Simulation summary

| Crystal | Space group | Case | measured | Functional | Remark | Result |
|---|---|---|---|---|---|---|
| Ru3Mo4 | I4/mmm | - | - | HSEsol | - | density of states within about 0.2 eV of the Fermi level 0.795 states/eV per atom |
| Bi$_{2}$SbAsS$_{6}$Se$_{2}$ | P1, no. 1 | - | - | TASK | - | hole mass (harmonic mean over directions) 1.616 m_e |
| HoFe₃Zn₂ | P6/mmm | - | - | MVS | - | density of states within about 0.2 eV of the Fermi level 0.769 states/eV per atom; spin polarisation near the Fermi level -54.54 %; largest spin moment on one atom 3.711 μB |
| Mg3Ga2O6 | R3m | on the lattice of Mg3In2O6 | - | r²SCAN | - | calculated band gap 2.2 eV |
| WMo$_{3}$CrC$_{5}$ | Amm2, no. 38 | - | - | vdW-DF-cx | doubtful: it includes the strain energy of another functional's geometry | formation energy -0.2 eV/atom |
| Cd5Sn3 | P4/mmm | - | - | r²SCAN | - | lattice constant a 3.258 Å; lattice constant c 18.16 Å; density 7.910 g/cm³; mean distance to the nearest neighbour 3.174 Å |
| PtCd2Ag2 | Cm | - | - | AM05 | - | density of states within about 0.2 eV of the Fermi level 0.312 states/eV per atom |
| tin carbide | P-4m2, no. 115 | - | - | GGA-PBEsol | - | formation energy 1.1 eV/atom |
| Mg2Zn2STe3 | R3m | - | - | PET-OMAD-S (machine-learned potential) | - | bulk modulus 43 GPa |
| Sn2Pb2GeSTe4 | Imm2 | -0.5% biaxial strain in the (001) plane | - | r²SCAN | - | longest distance from Te to its first shell of neighbours 3.474 Å; strain normal to the (001) plane 0.035 % |
| cubic antiperovskite Ca$_{3}$GeO | - | at a pressure of 1 GPa | Ca3GeO (Imma): optical gap = 0.8 eV (from a Tauc plot for a direct gap, at room temperature, by diffuse reflectance, on a pressed powder) | LAK | - | calculated smallest direct gap 0.246 eV |
| SrRu$_{2}$Se$_{6}$ | P-31m, no. 162 | - | - | PET-OMAD-S (machine-learned potential) | - | bulk modulus 78 GPa |